Relaxed structures from a DFT study of Ag on C's site in C (Fd-3m)

They can include metastable forms and reference structures, such as a clean host or a free molecule. Learned potentials proposed many of the starting structures, and made any amorphous part.

A periodic cell (AgC127, net moment 3 μB), relaxed in HSE06 with forces of up to 0.10 eV/Å left:
128
Lattice="7.1195 -7.1195 0 7.1195 0 7.1195 0 -7.1195 7.1195" pbc="T T T"
C 4.867 -3.976 1.328
C 3.14 -2.25 1.331
C 6.473 -5.582 1.534
C 1.532 -0.643 1.532
C 3.995 -4.892 2.224
C 2.225 -3.124 2.226
C 7.582 -8.493 2.262
C 5.747 -6.656 2.261
C 6.677 -7.563 3.122
C 4.867 -5.787 3.14
C 8.453 -5.786 3.122
C 3.115 -4.005 3.109
C 6.676 -3.976 3.14
C 1.332 -2.252 3.14
C 4.896 -2.223 3.11
C 3.14 -0.442 3.139
C 7.564 -10.233 4.002
C 5.782 -8.453 4.006
C 9.345 -8.457 4.012
C 4.002 -6.672 4.002
C 7.563 -6.674 4.007
C 2.225 -4.89 3.991
C 5.78 -4.892 4.012
C 4.003 -3.114 4.002
C 6.674 -9.343 4.892
C 4.894 -7.563 4.894
C 8.454 -7.564 4.896
C 3.141 -5.784 4.865
C 6.675 -5.784 4.896
C 10.235 -5.784 4.894
C 1.332 -3.975 4.863
C 4.896 -4.005 4.893
C 8.455 -4.004 4.893
C 6.675 -2.251 4.864
C 3.114 -2.221 4.894
C 4.867 -0.44 4.863
C 7.583 -11.974 5.742
C 2.259 -6.653 5.744
C 5.782 -10.231 5.783
C 9.345 -10.223 5.777
C 4.002 -8.451 5.784
C 7.561 -8.453 5.783
C 11.114 -8.456 5.779
C 5.784 -6.674 5.783
C 9.341 -6.674 5.783
C 4.013 -4.89 5.778
C 7.564 -4.895 5.783
C 5.78 -3.124 5.779
C 1.532 -5.584 6.472
C 6.473 -0.646 6.47
C 6.678 -11.114 6.673
C 4.894 -9.34 6.672
C 8.454 -9.339 6.671
C 3.12 -7.559 6.675
C 6.675 -7.563 6.672
C 10.231 -7.564 6.671
C 4.898 -5.783 6.671
C 8.454 -5.784 6.672
C 12.009 -5.787 6.675
C 3.141 -3.977 6.672
C 6.675 -4.008 6.671
C 10.234 -4.006 6.672
C 4.867 -2.252 6.675
C 8.452 -2.233 6.674
C 9.379 -11.976 7.542
C 12.867 -8.492 7.544
Ag 7.564 -13.793 7.561
C 5.748 -11.975 7.579
C 4.002 -10.233 7.562
C 7.563 -10.228 7.561
C 11.121 -10.234 7.56
C 2.259 -8.49 7.581
C 5.784 -8.452 7.562
C 9.341 -8.452 7.561
C 4.008 -6.673 7.562
C 7.563 -6.674 7.562
C 11.118 -6.674 7.562
C 5.784 -4.895 7.561
C 9.341 -4.895 7.562
C 7.563 -3.119 7.562
C 8.453 -11.115 8.449
C 12.009 -7.561 8.449
C 3.119 -5.787 8.448
C 6.675 -9.339 8.451
C 10.235 -9.341 8.451
C 4.898 -7.564 8.452
C 8.454 -7.563 8.451
C 6.675 -5.784 8.451
C 10.231 -5.784 8.451
C 4.894 -4.006 8.451
C 8.454 -4.008 8.452
C 6.677 -2.233 8.45
C 11.121 -12.015 9.339
C 5.78 -10.223 9.343
C 9.344 -10.231 9.339
C 12.901 -10.237 9.34
C 4.012 -8.456 9.345
C 7.564 -8.452 9.34
C 11.123 -8.452 9.34
C 5.784 -6.673 9.34
C 9.341 -6.674 9.34
C 7.561 -4.895 9.341
C 9.379 -13.813 9.379
C 7.548 -11.976 9.38
C 10.234 -11.124 10.23
C 8.456 -9.343 10.23
C 12.016 -9.343 10.231
C 6.675 -7.564 10.227
C 10.235 -7.563 10.229
C 4.894 -5.784 10.229
C 8.454 -5.783 10.227
C 6.674 -4.004 10.231
C 11.121 -13.794 11.121
C 9.344 -12.014 11.124
C 12.902 -12.015 11.118
C 7.565 -10.233 11.121
C 11.122 -10.233 11.121
C 5.78 -8.456 11.111
C 9.343 -8.452 11.118
C 7.563 -6.673 11.115
C 12.016 -11.124 12.011
C 10.234 -9.342 12.012
C 8.453 -7.561 12.002
C 6.678 -5.785 12.002
C 12.867 -13.811 12.862
C 11.123 -12.014 12.903
C 9.344 -10.236 12.903
C 7.548 -8.491 12.863

A periodic cell (AgC127, net moment 3 μB), relaxed in DD-RSH-CAM:
128
Lattice="7.1195 -7.1195 0 7.1195 0 7.1195 0 -7.1195 7.1195" pbc="T T T"
C 4.867 -3.976 1.329
C 3.141 -2.25 1.33
C 6.471 -5.581 1.535
C 1.536 -0.645 1.533
C 3.992 -4.891 2.225
C 2.225 -3.123 2.225
C 7.584 -8.49 2.259
C 5.745 -6.655 2.259
C 6.678 -7.56 3.119
C 4.867 -5.787 3.14
C 8.452 -5.787 3.12
C 3.112 -4.005 3.11
C 6.676 -3.977 3.139
C 1.33 -2.25 3.139
C 4.896 -2.222 3.11
C 3.141 -0.442 3.138
C 7.566 -10.233 4.002
C 5.784 -8.453 4.003
C 9.344 -8.456 4.011
C 4.002 -6.672 4.002
C 7.563 -6.673 4.007
C 2.225 -4.891 3.993
C 5.779 -4.892 4.012
C 4.002 -3.114 4.002
C 6.676 -9.343 4.892
C 4.896 -7.563 4.892
C 8.454 -7.563 4.896
C 3.141 -5.786 4.865
C 6.675 -5.784 4.896
C 10.233 -5.784 4.892
C 1.33 -3.977 4.865
C 4.896 -4.006 4.893
C 8.455 -4.005 4.893
C 6.676 -2.251 4.864
C 3.112 -2.222 4.893
C 4.867 -0.441 4.863
C 7.584 -11.977 5.745
C 2.26 -6.654 5.745
C 5.784 -10.232 5.782
C 9.344 -10.224 5.778
C 4.005 -8.453 5.782
C 7.563 -8.452 5.783
C 11.112 -8.456 5.779
C 5.784 -6.674 5.783
C 9.341 -6.673 5.783
C 4.012 -4.891 5.779
C 7.563 -4.895 5.783
C 5.779 -3.124 5.779
C 1.536 -5.583 6.471
C 6.471 -0.647 6.468
C 6.678 -11.116 6.674
C 4.896 -9.343 6.672
C 8.454 -9.339 6.672
C 3.124 -7.561 6.674
C 6.675 -7.563 6.672
C 10.23 -7.564 6.671
C 4.899 -5.784 6.672
C 8.454 -5.784 6.672
C 12.007 -5.787 6.675
C 3.141 -3.977 6.673
C 6.674 -4.008 6.672
C 10.233 -4.005 6.672
C 4.867 -2.252 6.674
C 8.452 -2.232 6.675
C 9.38 -11.977 7.543
C 12.865 -8.491 7.544
Ag 7.564 -13.792 7.562
C 5.745 -11.976 7.579
C 4.002 -10.233 7.562
C 7.563 -10.228 7.562
C 11.122 -10.233 7.561
C 2.26 -8.49 7.58
C 5.784 -8.452 7.561
C 9.341 -8.452 7.562
C 4.009 -6.673 7.561
C 7.563 -6.673 7.562
C 11.117 -6.674 7.561
C 5.784 -4.895 7.562
C 9.341 -4.895 7.561
C 7.562 -3.119 7.561
C 8.452 -11.116 8.448
C 12.007 -7.56 8.449
C 3.124 -5.786 8.449
C 6.678 -2.231 8.449
C 6.675 -9.339 8.451
C 10.233 -9.343 8.451
C 4.899 -7.563 8.451
C 8.454 -7.563 8.451
C 6.675 -5.784 8.451
C 10.23 -5.784 8.451
C 4.896 -4.004 8.451
C 8.454 -4.008 8.451
C 11.125 -12.014 9.341
C 5.779 -10.223 9.344
C 9.342 -10.232 9.341
C 12.904 -10.234 9.341
C 4.012 -8.456 9.344
C 7.563 -8.452 9.34
C 11.121 -8.452 9.341
C 5.784 -6.673 9.34
C 9.341 -6.674 9.34
C 7.563 -4.895 9.34
C 9.38 -13.812 9.378
C 7.546 -11.976 9.378
C 10.234 -11.124 10.23
C 8.455 -9.342 10.23
C 12.015 -9.342 10.23
C 6.674 -7.563 10.227
C 10.233 -7.563 10.231
C 4.896 -5.784 10.231
C 8.454 -5.784 10.227
C 6.676 -4.005 10.231
C 11.122 -13.794 11.121
C 9.342 -12.014 11.123
C 12.904 -12.014 11.12
C 7.563 -10.233 11.121
C 11.123 -10.233 11.121
C 5.779 -8.456 11.111
C 9.342 -8.452 11.12
C 7.563 -6.674 11.116
C 12.015 -11.124 12.012
C 10.234 -9.343 12.012
C 8.452 -7.56 12.003
C 6.678 -5.787 12.004
C 12.865 -13.812 12.864
C 11.121 -12.014 12.902
C 9.342 -10.235 12.902
C 7.546 -8.49 12.864

A periodic cell (AgC127, charge +1), relaxed in DD-RSH-CAM:
128
Lattice="7.1195 -7.1195 0 7.1195 0 7.1195 0 -7.1195 7.1195" pbc="T T T"
C 4.887 -3.987 1.342
C 3.143 -2.253 1.351
C 6.526 -5.646 1.493
C 1.484 -0.701 1.621
C 4.007 -4.893 2.228
C 2.228 -3.128 2.239
C 7.575 -8.528 2.314
C 5.772 -6.671 2.255
C 6.679 -7.573 3.146
C 4.885 -5.781 3.137
C 8.457 -5.792 3.142
C 3.124 -4.004 3.113
C 6.671 -3.984 3.139
C 4.902 -2.222 3.118
C 1.334 -2.269 3.17
C 3.148 -0.45 3.16
C 7.565 -10.23 4.008
C 5.777 -8.453 4.021
C 9.35 -8.46 4.03
C 4.012 -6.67 4
C 7.563 -6.676 4.025
C 2.231 -4.881 3.986
C 5.787 -4.891 4.017
C 4.01 -3.111 4.008
C 1.334 -3.953 4.847
C 6.675 -9.34 4.903
C 4.891 -7.56 4.905
C 8.459 -7.563 4.911
C 3.148 -5.772 4.857
C 6.676 -5.783 4.907
C 10.239 -5.782 4.905
C 4.902 -4 4.899
C 8.457 -4.003 4.904
C 3.124 -2.217 4.904
C 6.671 -2.238 4.878
C 4.885 -0.441 4.88
C 7.575 -11.933 5.703
C 2.25 -6.633 5.725
C 5.778 -10.224 5.788
C 9.348 -10.213 5.778
C 3.992 -8.446 5.793
C 7.562 -8.449 5.793
C 11.127 -8.448 5.789
C 5.781 -6.671 5.793
C 9.346 -6.671 5.794
C 4.016 -4.885 5.779
C 7.565 -4.893 5.793
C 5.788 -3.116 5.788
C 1.484 -5.521 6.396
C 6.526 -0.575 6.524
C 6.683 -11.104 6.667
C 4.891 -9.336 6.68
C 8.459 -9.333 6.676
C 6.674 -7.56 6.68
C 10.238 -7.56 6.68
C 3.106 -7.547 6.688
C 4.894 -5.78 6.678
C 8.457 -5.782 6.681
C 12.014 -5.785 6.68
C 3.143 -3.969 6.665
C 6.676 -4.006 6.681
C 10.238 -4.004 6.681
C 4.887 -2.235 6.675
C 8.453 -2.234 6.69
C 9.361 -11.963 7.532
Ag 7.769 -13.79 7.568
C 5.779 -11.998 7.569
C 4.011 -10.237 7.569
C 7.563 -10.221 7.563
C 11.13 -10.223 7.567
C 2.242 -8.497 7.605
C 12.898 -8.463 7.567
C 5.781 -8.448 7.568
C 9.345 -8.448 7.568
C 3.999 -6.671 7.568
C 7.563 -6.671 7.568
C 11.126 -6.671 7.568
C 5.781 -4.893 7.568
C 9.346 -4.893 7.569
C 7.563 -3.12 7.574
C 8.453 -11.108 8.446
C 3.106 -5.795 8.448
C 6.676 -9.336 8.455
C 10.237 -9.338 8.455
C 4.895 -7.561 8.459
C 8.457 -7.559 8.455
C 12.014 -7.557 8.456
C 6.674 -5.781 8.456
C 10.238 -5.782 8.456
C 4.891 -4.005 8.456
C 8.458 -4.008 8.46
C 6.682 -2.237 8.47
C 11.111 -12.014 9.343
C 5.787 -10.225 9.348
C 9.344 -10.228 9.344
C 12.897 -10.237 9.348
C 11.126 -8.451 9.347
C 7.565 -8.448 9.343
C 5.781 -6.67 9.343
C 9.346 -6.67 9.343
C 7.562 -4.893 9.344
C 9.37 -13.828 9.412
C 7.569 -11.997 9.37
C 4.016 -8.456 9.357
C 10.23 -11.123 10.236
C 8.457 -9.338 10.232
C 12.014 -9.342 10.24
C 6.676 -7.558 10.228
C 10.239 -7.559 10.232
C 4.891 -5.781 10.232
C 8.459 -5.778 10.226
C 6.675 -4.001 10.234
C 11.132 -13.79 11.137
C 9.345 -12.012 11.135
C 12.897 -12.008 11.116
C 7.574 -10.231 11.128
C 11.119 -10.23 11.128
C 5.787 -8.45 11.119
C 9.345 -8.449 11.12
C 7.563 -6.665 11.111
C 12.014 -11.119 12.016
C 10.23 -9.338 12.019
C 8.458 -7.549 11.994
C 6.679 -5.768 11.99
C 12.892 -13.79 12.881
C 11.126 -12.01 12.909
C 9.344 -10.232 12.911
C 7.569 -8.464 12.886

A periodic cell (AgC127, charge +1), relaxed in DD-RSH-CAM with forces of up to 0.18 eV/Å left:
128
Lattice="7.1195 -7.1195 0 7.1195 0 7.1195 0 -7.1195 7.1195" pbc="T T T"
C 4.875 -3.981 1.34
C 3.148 -2.252 1.345
C 6.486 -5.626 1.503
C 1.543 -0.676 1.585
C 3.999 -4.89 2.23
C 2.23 -3.124 2.235
C 7.583 -8.5 2.283
C 5.754 -6.665 2.259
C 6.681 -7.564 3.134
C 4.875 -5.781 3.141
C 8.457 -5.792 3.132
C 3.12 -4.002 3.116
C 6.666 -3.983 3.138
C 4.902 -2.22 3.119
C 1.337 -2.256 3.155
C 3.152 -0.445 3.154
C 7.568 -10.231 4.008
C 5.784 -8.453 4.014
C 9.35 -8.457 4.023
C 4.01 -6.67 4.003
C 7.565 -6.674 4.018
C 2.231 -4.885 3.993
C 5.783 -4.892 4.017
C 4.008 -3.11 4.008
C 6.679 -9.341 4.9
C 4.897 -7.56 4.9
C 8.459 -7.563 4.905
C 3.15 -5.777 4.863
C 6.678 -5.782 4.903
C 10.234 -5.781 4.901
C 1.337 -3.966 4.861
C 4.902 -3.999 4.899
C 8.457 -4.003 4.902
C 3.121 -2.218 4.902
C 6.668 -2.239 4.878
C 4.874 -0.44 4.875
C 7.583 -11.96 5.734
C 2.266 -6.648 5.739
C 5.785 -10.229 5.788
C 9.35 -10.218 5.781
C 11.12 -8.45 5.788
C 4.005 -8.45 5.79
C 7.565 -8.45 5.791
C 5.786 -6.671 5.79
C 9.342 -6.67 5.791
C 4.02 -4.886 5.781
C 7.565 -4.892 5.791
C 5.785 -3.117 5.789
C 1.543 -5.545 6.432
C 6.486 -0.595 6.513
C 6.684 -11.11 6.677
C 4.899 -9.34 6.679
C 8.46 -9.336 6.676
C 3.125 -7.554 6.683
C 6.677 -7.56 6.678
C 10.231 -7.561 6.679
C 4.902 -5.779 6.677
C 8.457 -5.78 6.68
C 12.001 -5.782 6.679
C 3.149 -3.971 6.671
C 6.678 -4.004 6.68
C 10.235 -4.002 6.679
C 4.875 -2.242 6.677
C 8.455 -2.228 6.689
C 9.382 -11.97 7.545
Ag 7.651 -13.79 7.568
C 5.757 -11.988 7.574
C 4.009 -10.236 7.567
C 7.565 -10.223 7.566
C 11.129 -10.226 7.569
C 2.263 -8.491 7.591
C 12.876 -8.473 7.561
C 5.787 -8.449 7.567
C 9.342 -8.449 7.569
C 4.013 -6.671 7.568
C 7.564 -6.671 7.567
C 11.117 -6.672 7.568
C 5.787 -4.892 7.569
C 9.344 -4.892 7.569
C 7.564 -3.116 7.571
C 8.455 -11.113 8.447
C 6.676 -9.338 8.457
C 10.234 -9.34 8.456
C 4.903 -7.562 8.46
C 8.457 -7.558 8.457
C 12.002 -7.56 8.459
C 3.125 -5.788 8.453
C 6.679 -5.78 8.458
C 10.233 -5.781 8.457
C 4.898 -4.002 8.457
C 8.458 -4.005 8.459
C 6.682 -2.23 8.461
C 11.124 -12.011 9.346
C 5.783 -10.224 9.348
C 9.343 -10.23 9.346
C 12.903 -10.233 9.349
C 11.119 -8.453 9.349
C 7.566 -8.45 9.344
C 5.787 -6.669 9.345
C 9.344 -6.67 9.346
C 7.565 -4.891 9.347
C 9.387 -13.813 9.397
C 7.562 -11.997 9.366
C 4.019 -8.456 9.354
C 10.234 -11.122 10.236
C 8.456 -9.339 10.235
C 12.016 -9.34 10.238
C 6.678 -7.56 10.231
C 10.236 -7.559 10.237
C 4.898 -5.781 10.235
C 8.458 -5.779 10.231
C 6.678 -4.001 10.236
C 11.129 -13.788 11.133
C 9.344 -12.01 11.13
C 12.902 -12.008 11.123
C 7.571 -10.231 11.128
C 11.123 -10.23 11.127
C 9.345 -8.451 11.125
C 5.784 -8.449 11.12
C 7.564 -6.668 11.118
C 12.016 -11.119 12.017
C 10.235 -9.338 12.019
C 8.458 -7.551 12.004
C 6.681 -5.778 12.002
C 12.872 -13.795 12.877
C 11.121 -12.009 12.906
C 9.344 -10.23 12.909
C 7.562 -8.463 12.891

A periodic cell (AgC127, net moment 1 μB), relaxed in DD-RSH-CAM with forces of up to 0.15 eV/Å left:
128
Lattice="7.1195 -7.1195 0 7.1195 0 7.1195 0 -7.1195 7.1195" pbc="T T T"
C 4.871 -3.979 1.33
C 3.142 -2.252 1.332
C 6.488 -5.593 1.528
C 1.544 -0.664 1.561
C 3.994 -4.891 2.225
C 2.224 -3.123 2.226
C 7.58 -8.494 2.265
C 5.75 -6.655 2.257
C 6.677 -7.561 3.122
C 4.869 -5.786 3.138
C 8.451 -5.787 3.123
C 3.113 -4.005 3.11
C 6.675 -3.977 3.139
C 1.329 -2.255 3.144
C 4.895 -2.222 3.11
C 3.143 -0.442 3.142
C 7.565 -10.234 4.003
C 5.783 -8.453 4.005
C 9.344 -8.457 4.012
C 4.003 -6.671 4
C 7.562 -6.674 4.009
C 2.225 -4.889 3.991
C 5.779 -4.891 4.011
C 4.002 -3.114 4.002
C 6.674 -9.343 4.893
C 4.894 -7.562 4.892
C 8.454 -7.564 4.897
C 3.14 -5.785 4.864
C 6.673 -5.783 4.897
C 10.233 -5.783 4.893
C 1.328 -3.975 4.863
C 4.896 -4.006 4.893
C 8.454 -4.005 4.893
C 6.675 -2.251 4.863
C 3.112 -2.222 4.893
C 4.868 -0.441 4.864
C 7.584 -11.973 5.74
C 2.256 -6.651 5.743
C 5.784 -10.233 5.783
C 9.344 -10.223 5.777
C 4.002 -8.452 5.782
C 7.562 -8.452 5.784
C 11.112 -8.456 5.778
C 5.783 -6.674 5.783
C 9.341 -6.673 5.784
C 4.011 -4.89 5.778
C 7.562 -4.895 5.784
C 5.779 -3.123 5.779
C 1.527 -5.576 6.463
C 6.477 -0.641 6.469
C 6.68 -11.116 6.673
C 4.895 -9.342 6.671
C 8.455 -9.339 6.671
C 3.12 -7.557 6.674
C 6.674 -7.563 6.672
C 10.231 -7.563 6.672
C 4.897 -5.782 6.671
C 8.454 -5.784 6.672
C 12.009 -5.788 6.674
C 3.14 -3.977 6.673
C 6.673 -4.008 6.671
C 10.233 -4.004 6.671
C 4.868 -2.25 6.673
C 8.45 -2.232 6.675
C 9.375 -11.976 7.539
C 12.867 -8.487 7.542
Ag 7.59 -13.81 7.567
C 5.753 -11.982 7.579
C 4.004 -10.235 7.562
C 7.563 -10.227 7.561
C 11.121 -10.232 7.559
C 2.255 -8.488 7.579
C 5.783 -8.452 7.561
C 9.342 -8.452 7.562
C 4.007 -6.673 7.561
C 7.562 -6.673 7.561
C 11.119 -6.674 7.562
C 5.782 -4.894 7.562
C 9.341 -4.895 7.561
C 7.561 -3.119 7.562
C 8.452 -11.114 8.448
C 12.008 -7.561 8.449
C 3.12 -5.786 8.447
C 6.677 -2.231 8.449
C 6.674 -9.339 8.451
C 10.234 -9.342 8.451
C 4.897 -7.563 8.452
C 8.454 -7.562 8.45
C 6.674 -5.783 8.45
C 10.231 -5.784 8.451
C 4.894 -4.004 8.45
C 8.454 -4.008 8.452
C 11.122 -12.013 9.34
C 5.78 -10.224 9.344
C 9.341 -10.231 9.34
C 12.903 -10.235 9.34
C 4.011 -8.456 9.345
C 7.563 -8.452 9.339
C 11.121 -8.452 9.34
C 5.783 -6.672 9.339
C 9.342 -6.674 9.34
C 7.561 -4.895 9.34
C 9.377 -13.811 9.381
C 7.548 -11.976 9.38
C 10.233 -11.123 10.231
C 8.455 -9.342 10.229
C 12.015 -9.342 10.231
C 6.673 -7.563 10.226
C 10.234 -7.563 10.23
C 4.894 -5.783 10.23
C 8.455 -5.783 10.226
C 6.674 -4.004 10.231
C 11.123 -13.793 11.123
C 9.342 -12.013 11.124
C 12.903 -12.014 11.12
C 7.564 -10.233 11.12
C 11.122 -10.233 11.121
C 5.779 -8.456 11.11
C 9.341 -8.452 11.119
C 7.562 -6.673 11.113
C 12.015 -11.123 12.011
C 10.233 -9.342 12.012
C 8.452 -7.559 12
C 6.679 -5.786 12.002
C 12.867 -13.812 12.864
C 11.122 -12.014 12.902
C 9.341 -10.234 12.902
C 7.546 -8.491 12.86
